DFT results

In the lab, Ba2Nb5O9 (P4/mmm) shows a = 4.17, c = 12.228 Å (diffraction). barium niobium oxide (Ba<sub>2</sub>Nb<sub>5</sub>O<sub>9</sub>) (P4/mmm, no. 123) was studied in r2SCAN, where its lattice parameter along the a axis equals 4.179 Å and its cell length c equals 12.24 Å.
Rh<sub>8</sub>Ba<sub>2</sub>SO<sub>15</sub> (R3m, no. 160) was studied in r2SCAN, where its lattice parameter along the a axis equals 6.156 Å and its cell length c equals 36.48 Å.
NbRuCo<sub>4</sub> intermetallic (F-43m, no. 216) was studied in PBEsol, where its lattice parameter along the a axis equals 6.592 Å.
Within r2SCAN, Ge<sub>13</sub>C (I-4m2, no. 119) is found to have a lattice parameter along the a axis of 3.904 Å and a cell length c of 38.77 Å.
AgAl<sub>7</sub> intermetallic (P4/mmm, no. 123) was studied in r2SCAN, where its lattice parameter along the a axis equals 4.010 Å and its cell length c equals 8.042 Å.
Substitutional silicon on the antimony site (Si<sub>Sb</sub>) (site 3 of 3) in ScGeSb<sub>3</sub>Te<sub>7</sub> (P3m1, no. 156) (1-in-9 replacement) was studied in r²SCAN+rVV10, where its lattice parameter along the a axis equals 4.206 Å, its cell length c equals 24.02 Å, its mean dopant-site bond length (CN = 6) equals 2.880 Å and its per-atom volume change ΔV/V<sub>0</sub> equals -1.725 %.
Within PBEsol, Zr3PdAu2Zn3 (P-62m) is found to have a lattice parameter along the a axis of 7.434 Å and a cell length c of 3.249 Å.
Within PBEsol, yttrium cobalt silicide (YCo<sub>9</sub>Si<sub>2</sub>) (I4<sub>1</sub>/amd, no. 141) is found to have a lattice parameter along the a axis of 9.521 Å and a cell length c of 6.189 Å.
In the lab, LuCuSi (P63/mmc) shows a = 4.13, c = 7.04 Å (diffraction). LuCuSi (P63/mmc) was studied in r2SCAN, where its lattice parameter along the a axis equals 4.061 Å, its cell length c equals 7.296 Å, its crystal density equals 8.499 g/cm^3, its average nearest-neighbor distance equals 2.553 Å and its minimum interatomic distance equals 2.344 Å.
Within r2SCAN, TcRb<sub>2</sub>Cl<sub>2</sub>Br<sub>4</sub> (I4/mmm, no. 139) is found to have a lattice parameter along the a axis of 7.305 Å, a cell length c of 10.17 Å, a crystal density of 4.035 g/cm^3, an average nearest-neighbor distance of 2.702 Å and a minimum interatomic distance of 2.345 Å.
Within r2SCAN, Al<sub>3</sub>Ga<sub>3</sub>PAs<sub>5</sub> (P1, no. 1) is found to have a lattice parameter along the a axis of 3.988 Å, a unit-cell parameter b of 6.906 Å and a cell length c of 10.54 Å.
Substitutional iron on the vanadium site (Fe<sub>V</sub>) in pyrochlore V<sub>2</sub>Y<sub>2</sub>O<sub>7</sub> (1-in-8 replacement) was studied in r2SCAN, where its lattice parameter along the a axis equals 10.00 Å, its mean dopant-site bond length (CN = 6) equals 1.985 Å and its per-atom volume change ΔV/V<sub>0</sub> equals 0.121 %.
Within r2SCAN, MgSc2SnN4 (Pmm2) is found to have a lattice parameter along the a axis of 3.640 Å, a unit-cell parameter b of 4.523 Å and a cell length c of 6.456 Å.
CsScHgF6 (P312) was studied in r2SCAN, where its lattice parameter along the a axis equals 5.936 Å and its cell length c equals 6.196 Å.
GaIn<sub>2</sub>P<sub>2</sub>As (Cm, no. 8) was studied in r2SCAN, where its lattice parameter along the a axis equals 13.65 Å, its unit-cell parameter b equals 4.102 Å and its cell length c equals 5.834 Å.
Within r2SCAN, substitutional mercury on the gallium site (Hg<sub>Ga</sub>) (next to 3 Pd, 2 Pt and 6 Ti) in Ti<sub>2</sub>PtPdGa<sub>2</sub> intermetallic (P-6m2, no. 187) (doped with 25% mercury) is found to have a lattice parameter along the a axis of 4.470 Å, a cell length c of 5.404 Å, a mean dopant-site bond length (CN = 11) of 2.804 Å and a per-atom volume change ΔV/V<sub>0</sub> of 2.824 %.
BiSbS<sub>2</sub>I<sub>2</sub> (Pmn2<sub>1</sub>, no. 31) was studied in r²SCAN+D3(BJ), where its lattice parameter along the a axis equals 4.119 Å, its unit-cell parameter b equals 8.609 Å, its cell length c equals 10.35 Å, its crystal density equals 5.870 g/cm^3, its average nearest-neighbor distance equals 2.749 Å and its mean interlayer d-spacing equals 8.608 Å.
Substitutional cadmium on the silver site (Cd<sub>Ag</sub>) in Ca<sub>3</sub>Ag<sub>2</sub>Al<sub>7</sub> intermetallic (R-3m, no. 166) (1-in-8 replacement) was studied in r2SCAN, where its lattice parameter along the a axis equals 5.608 Å, its cell length c equals 26.80 Å, its mean dopant-site bond length (CN = 6) equals 2.789 Å and its per-atom volume change ΔV/V<sub>0</sub> equals 0.503 %.
Ag substituting for Ge in diamond-cubic Ge (Fd-3m) (1 in 32) was studied in r2SCAN, where its lattice parameter along the a axis equals 5.690 Å, its mean dopant-site bond length (CN = 4) equals 2.494 Å and its per-atom volume change ΔV/V<sub>0</sub> equals 0.784 %.
Within r2SCAN, substitutional fluorine on the sulfur site (F<sub>S</sub>) in hafnium sulfide (Hf<sub>2</sub>S) (P6<sub>3</sub>/mmc, no. 194) (1-in-8 replacement) is found to have a lattice parameter along the a axis of 3.355 Å, a cell length c of 11.75 Å, a mean dopant-site bond length (CN = 6) of 2.609 Å and a per-atom volume change ΔV/V<sub>0</sub> of -1.481 %.
Ir<sub>5</sub>Pd intermetallic (P-3m1, no. 164) was studied in r2SCAN, where its lattice parameter along the a axis equals 2.728 Å, its cell length c equals 13.38 Å, its crystal density equals 20.55 g/cm^3, its average nearest-neighbor distance equals 2.707 Å and its minimum interatomic distance equals 2.697 Å.
Within PBEsol, substitutional zinc on the germanium site (Zn<sub>Ge</sub>) in cristobalite-like GeSe<sub>2</sub> (I-42d, no. 122) (doped with 10% zinc) is found to have a lattice parameter along the a axis of 5.515 Å, a cell length c of 10.02 Å, a mean dopant-site bond length (CN = 4) of 2.429 Å and a per-atom volume change ΔV/V<sub>0</sub> of -5.341 %.
Ca2CuGa3Al4 (C222) was studied in r2SCAN, where its lattice parameter along the a axis equals 5.907 Å, its unit-cell parameter b equals 5.913 Å and its cell length c equals 11.01 Å.
Within r2SCAN, Sc5PdGa4 (P4/mmm) is found to have a lattice parameter along the a axis of 3.352 Å, a cell length c of 16.49 Å, a crystal density of 5.469 g/cm^3, an average nearest-neighbor distance of 2.883 Å and a minimum interatomic distance of 2.854 Å.